## Ti4CoO8 in C2/m
r2SCAN meta-GGA results
DOS within ~0.4 eV of EF: 0.428 states/eV per atom
spin polarization around the Fermi energy: -73.68 %
maximum atom-resolved spin moment: 2.149 μB

## NbV4Co in F-43m
r2SCAN+rVV10 results
DOS within ~0.2 eV of EF: 0.786 states/eV per atom
spin polarization around the Fermi energy: 15.83 %
maximum atom-resolved spin moment: 1.948 μB

## FeNi4Cu3 in P4/mmm
PBEsol+DMFT results
long-time d-shell moment in the paramagnet (maximum over sites): 2.059 μB
largest unscreened (instantaneous) d-shell local moment: 2.491 μB

## WAs2 (tungsten diarsenide) in C2/m, +2.4% equibiaxial strain in (100)
HSE06 hybrid DFT results
DOS within ~0.2 eV of EF: 0.231 states/eV per atom

## FeCo4Cu8 in C2/m, under an applied pressure of 8 GPa
HSE06 hybrid DFT results
calculated band gap Eg: 0.00 eV

## ScZr2In3 in Cmmm, -3.6% equibiaxial strain in (010)
r2SCAN-L results
DOS within ~0.2 eV of EF: 0.786 states/eV per atom

## SrNiCuSi in P6_3mc, +1.6% strain along the [11-20] axis, no transverse cell relaxation
MACE-MPA-0 (machine-learned potential) results
energy relative to the unstrained structure: 2.538 meV per atom
tension-positive uniaxial stress: 2.579 GPa

## WTi2VO8 in P2/m
TM results
magnetic moment per atom: 0.17 μB/atom

## CdZnS2 in Amm2
OFR2 results
strong-absorption onset (α = 10 μm⁻¹): 2.575 eV
reflectance at 589 nm: 28.02 %
index of refraction at 589 nm: 3.241
imaginary part of the refractive index at 589 nm: 0.156
index of refraction at 193 nm: 2.195
imaginary part of the refractive index at 193 nm: 1.709

## BaCu2P2 in I4/mmm, +1.2% equibiaxial strain in (100)
DFT (PBEsol) results
volume: 19.0 Å³/atom

## Ta3C4 in Immm, fixed Ta3B4 cell
r2SCAN meta-GGA results
remark: doubtful: a control may not isolate what it is meant to, or may not be quite as described
average nearest-neighbour interatomic distance: 1.931 Å
average distance from the C site to its first coordination shell: 2.083 Å

## SrBi2O6 in P-31m, [11-20] axis strained uniaxially by +1%
GW (G₀W₀@r2SCAN) results
calculated minimum direct band gap: 3.052 eV
median energy of optical transitions: 8.938 eV

## Ni3In in Pm-3m, applied [110]–[001] shear of +5.4%
HISS results
calculated band gap Eg: 0.00 eV
experiment: unstrained Ni3In (P63/mmc): band gap = 0 eV (a metal, no gap)

## Mg2Hg2S3Te in Pmmm
r2SCAN+rVV10 results
remark: doubtful: it includes the strain energy of another functional's geometry
formation energy from the elements: -0.74 eV/atom

## Lu5BiSe4 in Immm
HSE06 hybrid DFT results
calculated band gap Eg: 0.00 eV

## CdClI in C2/m
r2SCAN+rVV10 results
mh* (harmonic average over directions): 0.864 m_e

## L12 Ti3Au
BLYP results
remark: without LO-TO splitting
maximum zone-center phonon frequency (no LO-TO splitting): 221 cm-1

## NbZrAl4 in F-43m
r2SCAN meta-GGA results
formation energy from the elements: -0.48 eV/atom

## K5AuBi2 in R-3m
DFT (PBEsol) results
remark: without LO-TO splitting
maximum zone-center phonon frequency (no LO-TO splitting): 146 cm-1

## AsSe2 in R-3m, fixed SbSe2 cell
HSE06+D3(BJ) results
DOS within ~0.2 eV of EF: 0.571 states/eV per atom

## Pt2PbSi2 in P63/mmc
BEEF-vdW results
volume: 19.9 Å³/atom

## Cr2PdTe6 in P-31m, [11-20] axis strained uniaxially by +0.5%
r2SCAN+rVV10 results
calculated band gap Eg: 0.00 eV

## B5P2Bi2Sb in R3m, -2.4% equibiaxial strain in (11-20)
DFT (PBEsol) results
calculated band gap Eg: 0.00 eV

## LaSH in P-6m2, under an applied pressure of 9 GPa
PBEsol+D3(BJ) results
electron band mass: 0.34 m_e